Simulation summary

| Compound | Symmetry | System | Method | Remark | Result | measured |
|---|---|---|---|---|---|---|
| tetragonal ordered Mg0.2Cd0.8S0.8Te0.2 | I-4m2 | (100) facet, slab thickness = 6.4 Å | WC | - | EA 3.8 eV | - |
| orthorhombic AlAs3GaIn | Pmm2 | - | PBEsol | - | calculated width of the largest electronic gap close to E_F 0.632 eV; calculated gap between the highest occupied and lowest unoccupied levels 0.632 eV | - |
| trigonal Al2GaN3 | P3m1 | Sc on the Al site (Sc_{Al}) (site 4 of 4), 8.33% Sc substitution | HSE03 | - | calculated width of the largest electronic gap close to E_F 4.392 eV; calculated gap between the highest occupied and lowest unoccupied levels 4.392 eV | Al2GaN3 (alloy, P63mc): band gap 4.87 eV (film, optical transmittance and reflectance) |
| In2GaAlO6 | R3 | neutral Al-on-In antisite (site 1 of 2), 40-atom cell, from the pure elements | PBEsol | - | E_f -3.0 eV | - |
| tetragonal GeSiW | I4mm | (110) facet, slab thickness = 11.5 Å | PBE | doubtful | density of states within about 0.2 eV of the Fermi energy 0.583 states/eV per atom | - |
| monoclinic ordered Hf0.5Ti0.5O2 | P21/m | N on the O site (N_{O}) (next to 1 Ti), 1 of 32 replaced | PBEsol | - | calculated width of the largest electronic gap close to E_F 1.604 eV; calculated gap between the highest occupied and lowest unoccupied levels 0.774 eV | Hf0.5Ti0.5O2 (orthorhombic, Pbcn): optical gap 3.42 eV (film, annealed, indirect allowed transition, XPS Hf:Ti 0.38:0.62, optical absorption) |
| trigonal ordered In0.25Ga0.75Te0.5Se0.5 | P3m1 | Pb on the Ga site (Pb_{Ga}) (site 2 of 3), 1 of 12 replaced | PBE+D3(BJ) | - | length of lattice vector a 4.043 Å; cell parameter along the c axis 16.36 Å; ⟨d_NN⟩ (dopant site, 4-fold coordination) 2.814 Å; ΔV/V (per-atom volumes) 2.298 % | - |
| orthorhombic GeNiPdSi | Pmc21 | - | PET-OMat-S (machine-learned potential) | without LO-TO splitting | highest phonon wavenumber at q = 0 (without LO–TO splitting) 346 cm⁻¹ | - |
| monoclinic BiInSb2Te6 | Cm | two-dimensional (2D) nanosheet, thickness 1 layer | PBE+D3(BJ) | - | average nearest-neighbour interatomic distance 2.995 Å; vertical distance between the top and bottom atoms 7.397 Å; length of lattice vector a 4.269 Å; unit-cell parameter b 7.354 Å | - |
| tetragonal AsBeLi | P4/nmm | (100) facet, slab thickness = 7.5 Å | PBE | - | EA 2.8 eV | - |
| Hf3Ge2 | P4/mbm | (100) surface, 14.2 Å film | r2SCAN | doubtful: it includes the strain energy of another functional's geometry | surface energy per unit area 2.3 J/m² | - |
| tetragonal CSi3 | P-4m2 | P on the Si site (P_{Si}) (next to 2 C), 1 of 24 replaced | GFN1-xTB (tight binding) | - | density of states within about 0.4 eV of the Fermi energy 0.120 states/eV per atom | - |
| cubic Ge3N4 (trigermanium tetranitride) | I-43d | neutral N vacancy (V_{N}), 28 atoms/cell | PBE+D3(BJ) | - | total spin magnetic moment of the cell 0.924 μ_B; largest on-site spin moment 0.103 μ_B | - |
| rock-salt zirconium(III) nitride | Fm-3m | neutral interstitial C atom (C_{i}), 32-atom supercell, N-rich conditions | MACE-MPA-0 (machine-learned potential) | - | E_f 4.0 eV | - |
| Al2PAs | R3m | (11-20) surface, 5.9 Å film | PW91 | - | calculated E_gap 0.3 eV | - |
| rhombohedral C5NbTa2Ti2 | R3m | N on the C site (N_{C}) (next to 3 Nb and 3 Ta), 20% N substitution | TPSS | doubtful: the average over energy may be far from the value at the Fermi level itself, and can even change the other way | density of states within about 0.4 eV of the Fermi energy 0.320 states/eV per atom | - |
| Se8Sn3Zr | - | two-dimensional (2D) nanosheet | r2SCAN | - | calculated E_gap 0.6 eV | - |
| Sn2S3Se | Cm | sheet, 1 layer | rev-vdW-DF2 | doubtful | EA 5.6 eV | - |
| TiSi5C6 | P3m1 | neutral Si vacancy (site 2 of 5), 48-atom cell, from the pure elements | r2SCAN | doubtful: it includes the strain energy of another functional's geometry | E_f 6.9 eV | - |
| rhombohedral C5WZr4 | R-3m | Ti on the Zr site (Ti_{Zr}) (site 1 of 2), 1 of 16 replaced | PBE | - | density of states within about 0.4 eV of the Fermi energy 0.240 states/eV per atom | - |
| tausonite (strontium titanium trioxide) | - | Hf on the Ti site (Hf_{Ti}), 1 of 7 replaced | MACE-MPA-0 (machine-learned potential) | - | energy of substitution -1.0 eV | - |
| CsCl-type CoHf | - | - | PBEsol | not the ground state | length of lattice vector a 3.126 Å; volumetric mass density 12.91 g/cc; average nearest-neighbour interatomic distance 2.707 Å; shortest interatomic distance 2.707 Å | a = 3.165 Å (primitive cubic, powder, mechanically alloyed) |
| PtNi3Al4 | P4/mmm | (110) surface, 4.1 Å film | PBEsol | - | work function 4.9 eV | - |
| monoclinic ordered W0.5Mo0.5S1.75Se0.25 | Pm | - | PBE+D3(BJ) | - | length of lattice vector a 5.490 Å; unit-cell parameter b 3.171 Å; cell parameter along the c axis 12.28 Å; volumetric mass density 6.782 g/cc; average nearest-neighbour interatomic distance 2.412 Å; conventional unit-cell parameter β 98.53 deg | - |